| Crystal | Symmetry | Case | Theory | Remark | Result | measured |
|---|---|---|---|---|---|---|
| Al6GaBP8 | F-43m | - | SevenNet-l3i5 (machine-learned potential) | - | shear modulus (Hill average) 47.44 GPa; Young's modulus (Hill average) 122.0 GPa; highest zone-centre vibration of the computed cell 458.6 cm⁻¹; energy of mixing from Al3GaP4 and Al3BP4 in the P-43m structure 29.27 meV/atom; Poisson's ratio (Hill average) 0.286; Vickers hardness (empirical estimate) 7.164 GPa | - |
| TiNbCN | P3m1 | W substituting for Ti, 1 in 9 | DFT (LDA) | - | density of states within about 0.4 eV of the Fermi level 0.346 states/eV per atom | - |
| D03 Fe3Co | - | - | MEAM (force field) | - | energy of mixing from Fe and Co in the Im-3m structure -30.72 meV/atom | - |
| S3 Se1 Sn2 | P3m1 | V(S)⁰ center (site 1 of 3), supercell size: 24 atoms, reference: pure elements | PET-MAD-S 1.6+D3(BJ) (machine-learned potential) | - | formation energy 2.2 eV | - |
| GeSiCSn | P3m1 | - | DFT-PBEsol | - | lattice constant a 3.705 Å; lattice constant c 6.173 Å | - |
| WMoN2 | P63/mmc | (11-20) surface, 5.7 Å film | DFT-PBE | - | mean distance to the nearest neighbour 2.081 Å; distance between the film's outermost nuclei 4.106 Å; shortest distance between two atoms 2.057 Å | - |
| Sc4AlInN6 | Cmmm | - | PBE+rVV10L | - | theoretical band gap 0.4 eV | - |
| hexagonal La2O3 | - | F(O) center (4-fold site), substituted fraction x = 1/18 | SevenNet-l3i5 (machine-learned potential) | - | substitution energy -0.2 eV | - |
| Al1 Bi2 Ga1 | P3m1 | (11-20)-oriented surface, 8.9 Å thick film | PBE+D3 | - | electron affinity 3.8 eV | - |
| AgCuAl | C2/m | (100) surface, 13.1 Å film | DFT (LDA) | - | work function 4.7 eV | - |
| cubic GaN | - | (110)-oriented surface, 6.4 Å thick film | PBE0@PBE | - | electron affinity 3.5 eV | GaN (P63mc): electron affinity 4.11 eV |
| Ba2 Pb1 S4 Sn1 | P21 | - | DFT (r2SCAN) | - | mean distance from Sn to its 3 nearest neighbours 2.577 Å; mean distance from Pb to its 3 nearest neighbours 2.747 Å | - |
| L12 Pt3Al | - | Fe(Al) center, substituted fraction x = 1/8 | DFT-PBE | - | density of states within about 0.4 eV of the Fermi level 0.634 states/eV per atom; spin polarisation near the Fermi level 0.13 %; net spin moment of the cell 4.745 μB; largest spin moment on one atom 3.431 μB | - |
| BaYCu2O5 | P4/mmm | Li substituting for Cu, 1 in 8 | SCAN | - | density of states within about 0.4 eV of the Fermi level 0.413 states/eV per atom | - |
| Cd3 Se4 Te1 Zn2 | Cm | (010)-oriented surface, 8.6 Å thick film | DFT-PBE | - | electron affinity 4.2 eV | - |
| 3R-GaSe | - | - | PBE+D3 | - | hole mass (harmonic mean over directions) 0.258 m_e | GaSe (phase not stated): hole mass 0.5 m_e (density-of-states, approximate value, p-type, Hall constant) |
| TaMoS2Se2 | P3m1 | neutral S vacancy (next to 3 Ta), 24-atom cell, from the pure elements | PET-MAD-S 1.6 (machine-learned potential) | doubtful: it includes the strain energy of another functional's geometry | formation energy 3.3 eV | - |
| NaCl-type LaSe | - | - | rev-vdW-DF2 | - | density of states within about 0.2 eV of the Fermi level 0.652 states/eV per atom; mean Fermi velocity 6.314 10⁵ m/s | - |
| Co1 Fe1 | Imma | - | DFT-PBE | - | lattice constant a 2.833 Å; lattice constant b 4.014 Å; lattice constant c 8.068 Å; density 8.309 g/cm³; mean distance to the nearest neighbour 2.452 Å; shortest distance between two atoms 2.452 Å | Co1 Fe1 (phase not stated): density 8031 kg/m³, or 8.031 g/cm³ |
| N4 Nb1 Zr3 | I4/mmm | - | WC | - | density of states within about 0.4 eV of the Fermi level 0.404 states/eV per atom | - |
| Au2 Ti1 | - | (001) surface slab, t ≈ 13 Å, outermost Au atoms replaced with Hg | DFT (r2SCAN) | doubtful | spin polarisation near the Fermi level -6.21 % | - |
| In3GaP4 | P-43m | Te substituting for P, 25% Te | DFT (r2SCAN) | - | theoretical widest gap near the Fermi level 0.304 eV; theoretical gap between filled and empty levels 0.000 eV | In0.75Ga0.25P (P63mc): band gap 1.6 eV (nanostructure, 10 K, photoluminescence assigned to band-to-band emission) |
| Ge2 Hf1 Ti1 | Amm2 | (010)-oriented surface, 3.8 Å thick film | DFT-PBEsol | - | surface energy 1.9 J/m² | - |
| PdAs2 | Pa-3 | neutral Pd-on-As antisite, 24-atom cell, Pd-rich | DFT-PBE | doubtful: it includes the strain energy of another functional's geometry | formation energy 0.9 eV | - |
| SnC | R3m | neutral Sn vacancy (site 4 of 4), 32-atom cell, C-rich | DFT-PBEsol | - | formation energy 5.9 eV | - |
| Se2 Te2 Ti1 Zr1 | - | I(Se) center (next to 2 Ti and 1 Zr) in a sheet, dopant: I, 8.33% | DFT-PBE | - | height between the outermost atoms 3.611 Å; mean distance from the doped site to its 3 nearest neighbours 2.980 Å; change in area per atom 0.926 % | - |
| ilmenite-type MgGeO3 | - | (0001)-oriented surface, 9.2 Å thick film | HSEsol | - | ionization energy 7.1 eV | - |
| In3 Y1 | - | (111) surface slab, t ≈ 10 Å, outermost In atoms replaced with Mg | DFT-PBEsol | doubtful | density of states within about 0.2 eV of the Fermi level 0.785 states/eV per atom | - |
| Nb2WMo2 | R-3m | (0001) surface, 13.8 Å film | DFT (r2SCAN) | - | work function 3.8 eV | - |
| P1 Sn1 Sr1 | P4/nmm | (100)-oriented surface, 10.8 Å thick film | DFT (r2SCAN) | doubtful: the average over energy may be far from the value at the Fermi level itself, and can even change the other way | density of states within about 0.2 eV of the Fermi level 0.320 states/eV per atom | - |
| N1 W1 | P63mc | (10-10)-oriented surface, 7.5 Å thick film | RPBE | - | density of states within about 0.4 eV of the Fermi level 0.577 states/eV per atom | - |
| In2 S1 Se1 | Pmn21 | - | PET-OMat-S (machine-learned potential) | - | lowest optical phonon at the zone centre (negative if imaginary) 35.05 cm⁻¹ | - |